{"formula": "Li2Ti6O13", "sg": "C2/m", "xc": "DFT-r2SCAN", "atomic volume [Å³/atom]": 12.4, "expt.": "volume = 12.32 Å³/atom (diffraction)"}
{"formula": "BiAl₄Sb₃", "sg": "I4̄2m, tetragonal", "xc": "r²SCAN+rVV10", "formation energy [eV atom⁻¹]": -0.17}
{"formula": "rock-salt LaO", "sg": "Fm-3m", "case": "(100) surface", "xc": "r²SCAN+rVV10", "E_surf [J/m^2]": 1.04}
{"formula": "1T-NiTe2", "sg": "P-3m1", "xc": "r²SCAN+rVV10", "crystallographic density Dx [g/cm³]": 7.68, "decomposition energy (negative if stable) [meV atom⁻¹]": -22, "cohesive energy (E_coh) [eV atom⁻¹]": 3.55, "DOS at EF [per eV per atom]": 0.52, "expt.": "density = 7.575 g/cm³ (hexagonal, 300 K)"}
{"formula": "Tl₂Ba₅Fe₅S₁₂O₄₈", "sg": "P1̄, triclinic", "xc": "r²SCAN+U", "remark": "the magnetic order is undecided", "largest site-resolved magnetic moment [μ_B]": 3.50, "saturation magnetization [T]": 0.05, "energetic preference for ferromagnetism over the lowest-lying alternative ordering [meV per magnetic atom]": 0.0}
{"formula": "Au₃Sm₃Sb₄", "sg": "I4̄3d, cubic", "xc": "r²SCAN+rVV10", "atomic volume [Å³/atom]": 24.6}
{"formula": "ZnGe₂", "sg": "Cmcm, orthorhombic", "xc": "DFT-r2SCAN", "atomic volume [Å³/atom]": 21.2}
{"formula": "Y₂Si₃O₉", "sg": "P6₃/mcm, hexagonal", "xc": "DFT-r2SCAN", "magnetic moment per atom [Bohr magnetons per atom]": 0.00}
{"formula": "Mo₂Te₃S", "sg": "P6₃/mmc, hexagonal", "xc": "r²SCAN+rVV10", "magnetic moment per atom [Bohr magnetons per atom]": 0.00}
{"formula": "Ti9Nb9Zn17Ga37", "sg": "Immm", "xc": "DFT-r2SCAN", "magnetic moment per atom [Bohr magnetons per atom]": 0.00}
{"formula": "Cu₂Pt", "sg": "Pmmm, orthorhombic", "xc": "DFT-r2SCAN", "crystallographic density Dx [g/cm³]": 13.89, "cohesive energy (E_coh) [eV atom⁻¹]": 4.64, "DOS at EF [per eV per atom]": 0.425}
{"formula": "Pt₁₁Ge₆", "sg": "Amm2, orthorhombic", "case": "neutral V(Pt), Pt-rich", "xc": "DFT-PBEsol", "defect formation energy [eV]": 0.24}
{"formula": "Au₃Re₃W₅Ti₄", "sg": "I4mm, tetragonal", "xc": "DFT-r2SCAN", "crystallographic density Dx [g/cm³]": 15.77, "decomposition energy (negative if stable) [meV atom⁻¹]": 99, "cohesive energy (E_coh) [eV atom⁻¹]": 6.34, "DOS at EF [per eV per atom]": 0.71}
{"formula": "Na₃VO₄ (trisodium vanadate)", "sg": "I4̄2m, tetragonal", "case": "(110) surface plane", "xc": "DFT-r2SCAN", "remark": "may be polar", "E_surf [J/m^2]": 1.42}
{"formula": "Rb2Zr4O3N3", "sg": "P3m1", "case": "(0001) surface", "xc": "DFT-r2SCAN", "E_surf [J/m^2]": 0.22}
{"formula": "SnSr₂SiAs₄", "sg": "C2/c, monoclinic", "xc": "DFT-r2SCAN", "atomic volume [Å³/atom]": 27.6}
{"formula": "Zn₁₆TiGe₇Si₈As₃₂", "sg": "P4̄, tetragonal", "xc": "r²SCANh", "magnetic moment per atom [Bohr magnetons per atom]": 0.00}
{"formula": "Sn₄B₂O₁₁", "sg": "P2, monoclinic", "xc": "DFT-r2SCAN", "formation energy [eV atom⁻¹]": -2.02}
{"formula": "Al₂In₂CuF₁₅", "sg": "R3̄c, rhombohedral", "xc": "r²SCAN+rVV10", "crystallographic density Dx [g/cm³]": 4.50, "decomposition energy (negative if stable) [meV atom⁻¹]": 12, "cohesive energy (E_coh) [eV atom⁻¹]": 4.54}
{"formula": "NbTeSeI₂", "sg": "P1̄, triclinic", "xc": "r²SCAN+D4", "incompressibility [GPa]": 21}
{"formula": "Cu₂₂MgCa₆", "sg": "Fm3̄m, cubic", "case": "Hᵢ", "xc": "DFT-r2SCAN", "binding energy Eb of one inserted H atom [eV]": 0.97, "lattice volume expansion due to a single hydrogen interstitial [Å³]": -4.9, "M_tot(host cell + one H atom) − M_tot(host cell) [μ_B]": 0.00}
{"formula": "TiZr₂GeO₈", "sg": "I4̄2m, tetragonal", "xc": "DFT-r2SCAN", "atomic volume [Å³/atom]": 10.4}
{"formula": "GaZn₃Mg₈Se₁₂", "sg": "Cm, monoclinic", "case": "(010) surface plane", "xc": "DFT-r2SCAN", "E_surf [J/m^2]": 0.47}
{"formula": "VPtKO₄", "sg": "C2/m, monoclinic", "xc": "r²SCAN+rVV10", "modulus of rigidity [GPa]": 15, "elastic modulus (E) [GPa]": 39}